Simulation summary

BiSbS3 (Immm, orthorhombic), at 6 GPa / r2SCAN+D3(BJ) / D(E) averaged from about 0.2 eV below to about 0.2 eV above EF: 0.270 states/eV per atom
CuVSSe (Pmm2), +0.5% biaxial strain in the (001) plane / DFT (LDA) / D(E) averaged from about 0.2 eV below to about 0.2 eV above EF: 0.441 states/eV per atom / average vF: 2.544 10⁵ m/s / spin polarisation near the Fermi level: 99.03 % / largest atomic spin magnetic moment: 2.205 μ_B / elastic strain energy: 0.214 meV per atom / half-trace of the in-plane stress tensor (compression negative): 0.368 GPa
ZrSiGe (F222) / DFT-r2SCAN / D(E) averaged from about 0.2 eV below to about 0.2 eV above EF: 0.320 states/eV per atom
MgTiH3 (Cmcm) / DFT-PBEsol / D(E) averaged from about 0.2 eV below to about 0.2 eV above EF: 0.335 states/eV per atom
IrCoGeSi (P21), -2% uniaxial strain along [001] / DFT-PBEsol (remark: doubtful: the average over energy may be far from the value at the Fermi level itself, and can even change the other way) / D(E) averaged from about 0.2 eV below to about 0.2 eV above EF: 0.307 states/eV per atom
HfSi (Cmmm), on the lattice of TiSi / DFT-PBEsol / D(E) averaged from about 0.2 eV below to about 0.2 eV above EF: 0.312 states/eV per atom
Hg2AsI (R-3m, rhombohedral) / DFT-PBE / D(E) averaged from about 0.2 eV below to about 0.2 eV above EF: 0.459 states/eV per atom / average vF: 5.459 10⁵ m/s
Hg2CrO4 (I4/mmm, tetragonal) / DFT-r2SCAN / D(E) averaged from about 0.2 eV below to about 0.2 eV above EF: 0.284 states/eV per atom / spin polarisation near the Fermi level: 51.79 % / largest atomic spin magnetic moment: 1.635 μ_B
LaCrGe3 (P6_3/mmc, hexagonal), -2% biaxial strain in the (0001) plane / DFT (LDA) / D(E) averaged from about 0.2 eV below to about 0.2 eV above EF: 0.385 states/eV per atom / spin polarisation near the Fermi level: -57.95 % / largest atomic spin magnetic moment: 1.203 μ_B; vs lab value: unstrained LaCrGe3 (hexagonal perovskite, P63/mmc): ordered moment = 1.4 μB (for Cr, 5 K, neutron powder diffraction)
LaHgAl3 (I4mm, tetragonal) / DFT-r2SCAN (remark: doubtful) / D(E) averaged from about 0.2 eV below to about 0.2 eV above EF: 0.345 states/eV per atom
ordered Hf0.5Zr0.5 (P-6m2, hexagonal) / DFT-PBEsol / D(E) averaged from about 0.2 eV below to about 0.2 eV above EF: 0.902 states/eV per atom / average vF: 3.057 10⁵ m/s
Nd2Li3Ag (R-3m, rhombohedral), +2% uniaxial strain along [0001] / DFT-PBEsol (remark: doubtful: the cells may be in different spin or electronic states, so their differences needn't come from the stated change) / D(E) averaged from about 0.2 eV below to about 0.2 eV above EF: 2.667 states/eV per atom / spin polarisation near the Fermi level: 73.32 % / largest atomic spin magnetic moment: 3.420 μ_B / elastic strain energy: -1.547 meV per atom
Co2GaAl2 (P3m1, trigonal) / DFT-PBE / D(E) averaged from about 0.2 eV below to about 0.2 eV above EF: 0.794 states/eV per atom
MoSn2S2Se4 (P-3m1, trigonal) / rev-vdW-DF2 / D(E) averaged from about 0.2 eV below to about 0.2 eV above EF: 0.234 states/eV per atom
ordered In0.5Ga0.5Sb0.5As0.5 (P3m1, trigonal) / DFT-PBEsol / D(E) averaged from about 0.2 eV below to about 0.2 eV above EF: 0.118 states/eV per atom
copper(II) iodide (P4/mmm, tetragonal) / DFT (LDA) (remark: doubtful) / D(E) averaged from about 0.2 eV below to about 0.2 eV above EF: 0.586 states/eV per atom
LiNiZn2 (Fm-3m, cubic) / DFT-r2SCAN / D(E) averaged from about 0.2 eV below to about 0.2 eV above EF: 0.364 states/eV per atom / average vF: 8.554 10⁵ m/s
Cu2AuCl3 (P-3m1, trigonal) / PBE+D3 (remark: doubtful) / D(E) averaged from about 0.2 eV below to about 0.2 eV above EF: 0.277 states/eV per atom
NiTa2S4, two-dimensional crystal / PBE+SOC / D(E) averaged from about 0.2 eV below to about 0.2 eV above EF: 0.528 states/eV per atom
LaYSb2 (P4/mmm, tetragonal) / DFT-PBEsol / D(E) averaged from about 0.2 eV below to about 0.2 eV above EF: 0.139 states/eV per atom
iron palladium (Pm-3m, cubic), at 4.5 GPa / DFT-r2SCAN (remark: not the ground state) / D(E) averaged from about 0.2 eV below to about 0.2 eV above EF: 1.037 states/eV per atom / average vF: 3.373 10⁵ m/s / spin polarisation near the Fermi level: -77.16 % / largest atomic spin magnetic moment: 3.271 μ_B; vs lab value: FePd (CuAu (L1_0) type, ordered, P4/mmm) at ambient pressure: ordered moment = 2.9 μB (for Fe, extrapolated to 0 K, neutron diffraction and magnetization)
ordered Sn1.5Ge0.5C (I-4m2, tetragonal) / DFT-PBEsol (remark: doubtful) / D(E) averaged from about 0.2 eV below to about 0.2 eV above EF: 0.084 states/eV per atom
KLaCo2O6 (P4/mmm, tetragonal) / DFT-PBEsol / D(E) averaged from about 0.2 eV below to about 0.2 eV above EF: 0.667 states/eV per atom / spin polarisation near the Fermi level: -72.83 % / largest atomic spin magnetic moment: 1.720 μ_B
W2MoSi6 (C2/m, monoclinic), +0.5% biaxial strain in the (010) plane / DFT-r2SCAN / D(E) averaged from about 0.2 eV below to about 0.2 eV above EF: 0.072 states/eV per atom / elastic strain energy: 1.137 meV per atom / half-trace of the in-plane stress tensor (compression negative): 2.720 GPa
RuNiAl2 (P4/mmm, tetragonal), -0.8% biaxial strain in the (001) plane / DFT-PBE / D(E) averaged from about 0.2 eV below to about 0.2 eV above EF: 0.352 states/eV per atom / average vF: 5.303 10⁵ m/s / elastic strain energy: 1.693 meV per atom / half-trace of the in-plane stress tensor (compression negative): -2.606 GPa
AlB2-type ThNi2, on the lattice of ThCu2 / DFT-r2SCAN / D(E) averaged from about 0.2 eV below to about 0.2 eV above EF: 1.171 states/eV per atom / average vF: 2.758 10⁵ m/s / largest atomic spin magnetic moment: 0.000 μ_B
NiC6 (P6/mmm, hexagonal) / DFT (LDA) / D(E) averaged from about 0.2 eV below to about 0.2 eV above EF: 0.061 states/eV per atom
Cd2BiAsTe6 (P31m, trigonal) / DFT-r2SCAN / D(E) averaged from about 0.2 eV below to about 0.2 eV above EF: 0.550 states/eV per atom
Ti2CS2 (I4/mmm), on the lattice of Hf2CS2 / DFT-PBE (remark: doubtful) / D(E) averaged from about 0.2 eV below to about 0.2 eV above EF: 0.375 states/eV per atom
IrCo3 (Pm-3m, cubic), on the lattice of TaCo3 / DFT-PBEsol (remark: doubtful) / D(E) averaged from about 0.2 eV below to about 0.2 eV above EF: 1.403 states/eV per atom / average vF: 2.833 10⁵ m/s / spin polarisation near the Fermi level: -32.69 % / largest atomic spin magnetic moment: 1.639 μ_B
Ni2Au2In3Sn3 (P3m1, trigonal), +0.8% biaxial strain in the (10-10) plane / rSCAN / D(E) averaged from about 0.2 eV below to about 0.2 eV above EF: 0.309 states/eV per atom
ZrWS2 (Pmm2), -3% uniaxial strain along [010], other dimensions held / RPBE / D(E) averaged from about 0.2 eV below to about 0.2 eV above EF: 0.497 states/eV per atom / average vF: 4.843 10⁵ m/s